How well do first-principles methods describe NdNi2B2C (I4/mmm)?

Lattice constant a: calculated: DFT-PBEsol 3.588 Å | measured: 3.686 Å (diffraction)
Lattice constant c: calculated: DFT-PBEsol 10.11 Å | measured: 10.081 Å (polycrystal, 295 K, neutron powder diffraction)